First-principles data

| formula | space group | case | theory | result | experiment |
|---|---|---|---|---|---|
| ThPtSn | F-43m | point defect $\mathrm{La_{Th}}$, 1 in 8 | r2SCAN | lattice parameter along the a axis 6.803 Å; avg. dopant–NN distance (4 neighbors) 3.030 Å; atomic volume change ΔΩ/Ω$_{0}$ 0.246 % | - |
| TiO$_{2}$ | Fd-3m | point defect $\mathrm{Ge_{Ti}}$, 1 in 8 | PBE | lattice parameter along the a axis 8.357 Å; avg. dopant–NN distance (4 neighbors) 1.754 Å; atomic volume change ΔΩ/Ω$_{0}$ -1.646 % | - |
| MgSiO$_{3}$ | C2/m | point defect $\mathrm{Cl_{O}}$ (site 2 of 3), 1 in 18 | LDA | lattice parameter along the a axis 12.78 Å; b-axis lattice constant 2.964 Å; c-axis length 5.562 Å; mean distance between the dopant and the closest atom 2.316 Å; atomic volume change ΔΩ/Ω$_{0}$ 6.427 % | - |
| CdAl$_{4}$ | R-3m | - | PBEsol | lattice parameter along the a axis 2.879 Å; c-axis length 36.32 Å; mass per unit volume 4.210 g/cm3; average nearest-neighbor distance 2.843 Å; shortest interatomic distance d$_{min}$ 2.820 Å | - |
| In4PAs3 | R3m | - | PBE | lattice parameter along the a axis 4.327 Å; c-axis length 42.35 Å | - |
| perovskite CaNiH$_{3}$ | - | point defect $\mathrm{Pb_{Ca}}$, 1 in 8 | PBEsol | lattice parameter along the a axis 3.494 Å; avg. dopant–NN distance (12 neighbors) 2.594 Å; atomic volume change ΔΩ/Ω$_{0}$ 1.075 % | - |
| Hf2TiNb3N6 | P3m1 | O substituting for N (site 3 of 6), 16.7% O | PBE | lattice parameter along the a axis 3.028 Å; c-axis length 16.64 Å; avg. dopant–NN distance (6 neighbors) 2.308 Å; atomic volume change ΔΩ/Ω$_{0}$ 1.049 % | - |
| arsenopyrite FeAsS | - | - | PBEsol | lattice parameter along the a axis 5.672 Å; b-axis lattice constant 5.605 Å; c-axis length 5.696 Å; mass per unit volume 6.449 g/cm3; average nearest-neighbor distance 2.231 Å; β (conventional cell) 112.1 deg | a = 5.761, b = 5.684, c = 5.767 Å (single crystal, 298 K, single-crystal X-ray diffraction, on the paper's own axes), density 6.07 g/cm³ (arsenopyrite) |
| Ba$_{2}$ZrRuO$_{6}$ | P4/mmm | point defect $\mathrm{Cs_{Ba}}$, 1 in 8 | r2SCAN | lattice parameter along the a axis 4.134 Å; c-axis length 8.187 Å; avg. dopant–NN distance (12 neighbors) 3.004 Å; atomic volume change ΔΩ/Ω$_{0}$ 0.547 % | - |
| SiGe | Pmm2 | - | LDA | lattice parameter along the a axis 3.907 Å; b-axis lattice constant 11.71 Å; c-axis length 5.495 Å | - |
| CuO | P4$_{2}$/mmc | point defect $\mathrm{N_{O}}$, 6.25% N | LDA | lattice parameter along the a axis 2.856 Å; c-axis length 5.050 Å; avg. dopant–NN distance (4 neighbors) 1.871 Å; atomic volume change ΔΩ/Ω$_{0}$ -0.378 % | - |
| Sn$_{2}$SiGe$_{3}$ | P3m1 | - | PBEsol | lattice parameter along the a axis 4.188 Å; c-axis length 10.29 Å; mass per unit volume 5.136 g/cm3; average nearest-neighbor distance 2.519 Å; shortest distance between non-H atoms 2.401 Å | - |
| ZnP2 | P41212 | - | PBEsol | lattice parameter along the a axis 5.027 Å; c-axis length 18.37 Å; mass per unit volume 3.644 g/cm3; average nearest-neighbor distance 2.226 Å; shortest interatomic distance d$_{min}$ 2.172 Å | a = 5.08, c = 18.59 Å (tetragonal), density 3.51 g/cm³ (tetragonal) |
| orthorhombic WP | - | - | PBEsol | lattice parameter along the a axis 5.691 Å; b-axis lattice constant 3.229 Å; c-axis length 6.225 Å; mass per unit volume 12.47 g/cm3; average nearest-neighbor distance 2.458 Å; shortest interatomic distance d$_{min}$ 2.458 Å | a = 5.732, b = 3.249, c = 6.225 Å (single crystal, 120 K, single-crystal XRD, on the paper's own axes), density 12.3 g/cm³ (MnP-type) |
| 9R-ZnS | - | - | PBE | lattice parameter along the a axis 3.849 Å; c-axis length 28.36 Å | a = 3.82, c = 28.08 Å (9R) |
| w-BN | P6$_{3}$mc | - | PBE | lattice parameter along the a axis 2.553 Å; c-axis length 4.222 Å; mass per unit volume 3.458 g/cm3; average nearest-neighbor distance 1.566 Å; shortest interatomic distance d$_{min}$ 1.566 Å | a = 2.553, c = 4.228 Å (wurtzite, XRD), density 3.49 g/cm³ (wurtzite, calculated from X-ray data) |
| YSc$_{3}$O$_{6}$ | R3 | point defect $\mathrm{Sn_{Sc}}$ (site 1 of 3), 1 in 12 | PBEsol | lattice parameter along the a axis 5.515 Å; c-axis length 14.52 Å; avg. dopant–NN distance (6 neighbors) 2.208 Å; atomic volume change ΔΩ/Ω$_{0}$ 1.800 % | - |
| CaFe2PAs | I4mm | - | PBE | lattice parameter along the a axis 3.898 Å; c-axis length 10.23 Å; mass per unit volume 5.507 g/cm3; average nearest-neighbor distance 2.397 Å; shortest interatomic distance d$_{min}$ 2.192 Å | - |
| NbSn$_{2}$S$_{6}$ | P-3m1 | - | rVV10 | lattice parameter along the a axis 3.636 Å; c-axis length 17.56 Å | - |
| Al$_{4}$P$_{3}$As | Amm2 | point defect $\mathrm{S_{P}}$ (site 2 of 2), 1 in 18 | r2SCAN | lattice parameter along the a axis 3.901 Å; b-axis lattice constant 7.802 Å; c-axis length 11.05 Å; avg. dopant–NN distance (4 neighbors) 2.448 Å; atomic volume change ΔΩ/Ω$_{0}$ -0.407 % | - |
| TiTa$_{2}$NbC$_{4}$ | R3m | - | PBE | lattice parameter along the a axis 3.146 Å; c-axis length 30.77 Å | - |
| ScSbSeTe$_{2}$ | - | 2D sheet | PBE | lattice parameter along the a axis 4.131 Å; average nearest-neighbor distance 2.903 Å; thickness t measured between outermost atomic centres 6.886 Å; mean Sb–neighbor distance (6 nearest neighbors) 3.014 Å | - |
| CaHgBi | F-43m | point defect $\mathrm{Mg_{Hg}}$, 1 in 8 | PBEsol | lattice parameter along the a axis 7.150 Å; avg. dopant–NN distance (8 neighbors) 3.120 Å; atomic volume change ΔΩ/Ω$_{0}$ 0.154 % | - |
| InGaPAs | Cm | - | PBE | lattice parameter along the a axis 13.69 Å; b-axis lattice constant 4.126 Å; c-axis length 7.181 Å; β (conventional cell) 99.81 deg | - |